At the r2SCAN level, CsBOF₂ (No. 36) shows a net magnetic moment of 0.00 μB/atom.
According to r2SCAN, calcium platinum oxide (Ca₂PtO₄) (No. 65) has a volume of 14.4 Å³/atom.
At the HSE06 level, TlGeBrCl₂ (No. 8) shows a calculated band gap of 1.56 eV.
According to optB86b-vdW, delafossite copper indium oxide (No. 166) has a volume of 13.9 Å³/atom. In experiments on it, the volume is 13.60 Å³/atom (diffraction).
At the HSE06 level, WTeO₅ (No. 13) shows a calculated band gap of 3.16 eV.
At the HSE06, on the structure from r2SCAN+D4, of the electrons alone, at long wavelengths level, α-hafnium nitride iodide shows a refractive index in HSE06 of 2.292 and a birefringence in HSE06 of 0.428.
At the Boltzmann equation in PET-MAD, on a structure that the potential relaxed and DFT didn't level, thallium copper titanium sulfide (Tl₂Cu₂TiS₄) (No. 21) (temperature: 300) shows a mean lattice thermal conductivity at 300 K by the Boltzmann equation in a learned potential of 0.58 W/(m K), a lattice thermal conductivity in its best direction at 300 K by the Boltzmann equation in a learned potential of 0.81 W/(m K), a lattice thermal conductivity in its worst direction at 300 K by the Boltzmann equation in a learned potential of 0.15 W/(m K), a ratio of the best direction's lattice thermal conductivity to the worst's at 300 K by the Boltzmann equation in a learned potential of 5.29, a mean lattice thermal conductivity with one isotope of each element at 300 K by the Boltzmann equation in a learned potential of 0.59 W/(m K) and a mean width of the phonons, as a share of their frequency, at 300 K by the Boltzmann equation in a learned potential of 7.0 %.
According to isotropic Eliashberg theory in PBEsol, delta′-Ti2N (I41/amd) has a superconducting temperature by isotropic Eliashberg theory of 0.0 K.
According to PBEsol, TbTl (Cmcm) has a mean linear thermal expansion at 300 K in the full quasi-harmonic approximation by PBEsol of 13.7 10⁻⁶/K, a share of the other modes' expansion at 300 K that stiffening modes cancel, by PBEsol of 0.0 % and a mismatch with 21 × 10⁻⁶/K of the mean linear thermal expansion at 300 K by PBEsol of 8.2 10⁻⁶/K.
At the r2SCAN+rVV10 level, MgPt₂ZnSn₂ intermetallic (No. 122) shows a volume of 19.9 Å³/atom.
At the vdW-DF-cx level, 3R-ZrCl2 (R3m) shows a volume of 21.3 Å³/atom. As measured, it has a volume of 21.33 Å³/atom (diffraction).
According to r2SCAN, of the electrons alone, at long wavelengths, Bi₂MgO₃(TeO₃) (No. 146) has a refractive index of 2.090 and a birefringence of 0.136.
According to PBEsol, from the optical spectrum, barium cadmium carbide (BaCdC₄) (No. 69) (wavelength: 450, thickness: 10) has a plasma energy of the free electrons of 3.34 eV.
According to r2SCAN, InGeP (No. 160) has a density of 4.87 g/cm³ and a cohesive energy of 3.43 eV/atom.
According to r2SCAN, VCrB4 (R-3m) has a net magnetic moment of 0.00 μB/atom.
According to r2SCAN+rVV10, RbLiTlAsO₄ (No. 36) has a formation energy of -1.72 eV/atom.